α-MgCl2 in R-3m by PBEsol+D3(BJ) -> formation energy from the elements -2.0 eV atom⁻¹ [observed: formation enthalpy -642 kJ/mol (CdCl2 type)]
monoclinic CsRbTl₂Hg₂S₄ in P2, monoclinic, -0.5% (001) biaxial strain by DFT-r2SCAN -> longest center-to-vertex distance in the Hg coordination polyhedron 2.341 Å
tetragonal AgInGeSe₄ in I-4, tetragonal, +0.5% uniaxial deformation along [001] by AM05 -> energy relative to the unstrained structure 0.053 meV per atom, axial stress under uniaxial loading (tensile positive) 0.142 GPa
orthorhombic Ti₃SnO₈ in C222, orthorhombic by RPA@r2SCAN -> formation energy from the elements -2.8 eV atom⁻¹
rhombohedral NaGdSe₂ in R-3m, rhombohedral by DFT-PBEsol -> net magnetic moment μ 1.8 Bohr magnetons per atom
MgCd4S2Se3 in R3m by Hartree-Fock -> calculated E_gap 7.6 eV
zinc-blende BeS in F-43m by WC -> calculated Eg (direct) 5.543 eV
tetragonal Mg₃Hg₃Zn₂O₈ in P4mm, tetragonal, at the lattice parameters of Mg₃Cd₃Zn₂O₈ by DFT-HSE06 -> DOS near EF (about ±0.4 eV) 0.031 states/eV per atom
niggliite (PtSn) by mBEEF -> average volume per atom 20 Å^3/atom [observed: volume 19.81 Å³/atom (diffraction)]
tetragonal LaRhGe₃ in I4mm, tetragonal, at the lattice parameters of LaCoGe₃ by DFT-PBEsol -> DOS near EF (about ±0.2 eV) 0.313 states/eV per atom
tetragonal HfZrCO in P4/mmm, tetragonal by PET-OMAD-S (machine-learned potential) -> c44 80.35 GPa, ν_VRH 0.276, aggregate compressional wave velocity VP 5.979 km/s, speed of sound (shear waves, polycrystal) 3.324 km/s, ΘD (elastic) 481.3 K
BaSnF6 in Fm-3m, +1.6% biaxial strain in the (001) plane by DFT-PBEsol -> εs 5
tetragonal CuAgCdSnS₄ in I-4, tetragonal by vdW-DF-cx -> incompressibility 69 GPa
tetragonal TaTiW₃ in I4mm, tetragonal by DFT-PBEsol -> c33 351.2 GPa, c44 73.39 GPa, directionally averaged bare plasma frequency 6.707 eV, unscreened plasma energy in the basal plane 7.223 eV, mean ρ0 × λ over crystal directions 6.582 10⁻¹⁶ Ω m², ρλ perpendicular to the c-axis 5.638 10⁻¹⁶ Ω m²
monoclinic Hf₂PtSe₃STe₂ in Cm, monoclinic, +3% (001) biaxial strain by SevenNet-l3i5+D3(BJ) (machine-learned potential) -> average volume per atom 25 Å^3/atom
TlPS2Se2 in P1 by DFT-r2SCAN -> formation energy from the elements -0.2 eV atom⁻¹